Within r2SCAN+rVV10, K₈Sr₈Sn₈HCl₃₉ (space group P1, triclinic) is found to have a net magnetic moment of 0.00 μB/atom.
Within r2SCAN, Fe₂MnGe (space group P4/mmm, tetragonal) is found to have a net magnetic moment of 1.85 μB/atom. Experimentally, Fe2MnGe (alloy, P63/mmc) has a saturation moment per atom of 1.375 μB (saturation magnetization).
Ti2TaNbC4 (space group I-4m2) was studied in r2SCAN, where its net magnetic moment equals 0.00 μB/atom.
Within r2SCAN, Sr₈Mn₂FeN₈ (space group C2/m, monoclinic) (remark: the magnetic order is undecided) is found to have a net magnetic moment of 0.00 μB/atom.
BaBi4Ti4O15 (space group Cm) was studied in r2SCAN, where its net magnetic moment equals 0.00 μB/atom.
CdBe₂S₃ (space group Cmc2₁, orthorhombic) was studied in r2SCAN+rVV10, where its net magnetic moment equals 0.00 μB/atom.
LuAu7Sc6O14 (space group P63/m) was studied in r2SCAN, where its net magnetic moment equals 0.00 μB/atom.
LaRh₆As₄ (space group P6̄m2, hexagonal) was studied in r2SCAN, where its net magnetic moment equals 0.00 μB/atom.
K₄₇Mg₈Hg₂I₆₃ (space group Pmm2, orthorhombic) was studied in r2SCAN+rVV10, where its net magnetic moment equals 0.00 μB/atom.
ZnIn₂GeN₄ (space group Pna2₁, orthorhombic) was studied in r2SCAN, where its net magnetic moment equals 0.00 μB/atom.
MgZr₂Ta₃C₆ (space group P3̄m1, trigonal) was studied in r2SCAN, where its net magnetic moment equals 0.00 μB/atom.
Within PBEsol, Li₂Zr₅N₇ (space group I4/mmm, tetragonal) is found to have a net magnetic moment of 0.00 μB/atom.
ThPaSe4 (space group P2/m) was studied in r2SCAN+D4, where its net magnetic moment equals 0.00 μB/atom.
MgCdAlSi₂N₅ (space group P2₁, monoclinic) was studied in HSE06, where its net magnetic moment equals 0.00 μB/atom.
Within r2SCAN, YCo₄B₄ (space group P4₂/nmc, tetragonal) (remark: the magnetic order is undecided) is found to have a net magnetic moment of 0.00 μB/atom.
BaZnSe2 (space group Pnma) was studied in r2SCAN+rVV10, where its net magnetic moment equals 0.00 μB/atom.
Sr8ON4 (space group F-43m) was studied in r2SCAN+rVV10, where its net magnetic moment equals 0.00 μB/atom.
Within r2SCAN, Mg3Be6Ga8Al2N16 (space group P-3m1) is found to have a net magnetic moment of 0.00 μB/atom.
CsAg3I4 (space group C2/m) was studied in r2SCAN+rVV10, where its net magnetic moment equals 0.00 μB/atom.
Ti16Sn3TeO40 (space group P1) was studied in r2SCANh, where its net magnetic moment equals 0.00 μB/atom.
Within HSE06, B₅O₆Br₃ (space group R3̄c, rhombohedral) is found to have a net magnetic moment of 0.00 μB/atom.
Cs3Al3Sb4 (space group P21/c) was studied in r2SCAN, where its net magnetic moment equals 0.00 μB/atom.
Within r2SCAN, Co12Zn3InN3 (space group R3m) is found to have a net magnetic moment of 0.82 μB/atom.
Within r2SCAN+D4, Li₄Ag₁₉GaBr₂₄ (space group P3m1, trigonal) is found to have a net magnetic moment of 0.00 μB/atom.
YRhGeO₅ (space group Pbam, orthorhombic) was studied in r2SCAN, where its net magnetic moment equals 0.00 μB/atom.
Within r2SCAN, NbGaAl (space group Imm2, orthorhombic) is found to have a net magnetic moment of 0.00 μB/atom.
KBaHf₆N₉ (space group P312, trigonal) was studied in r2SCAN, where its net magnetic moment equals 0.00 μB/atom.
Within HSE06, Sr₃(CN₂)₂Te (space group Pnnm, orthorhombic) is found to have a net magnetic moment of 0.00 μB/atom.
Within r2SCAN+rVV10, BiZnF₇ (space group Imma, orthorhombic) is found to have a net magnetic moment of 0.00 μB/atom.
Within r2SCAN, Sr₄UON₄ (space group I4/m, tetragonal) is found to have a net magnetic moment of 0.00 μB/atom.
Zr₅Sn₄O₁₅ (space group P1̄, triclinic) was studied in r2SCAN, where its net magnetic moment equals 0.00 μB/atom.
Hf₆Tl₄B₃ (space group P3̄m1, trigonal) was studied in r2SCAN, where its net magnetic moment equals 0.00 μB/atom.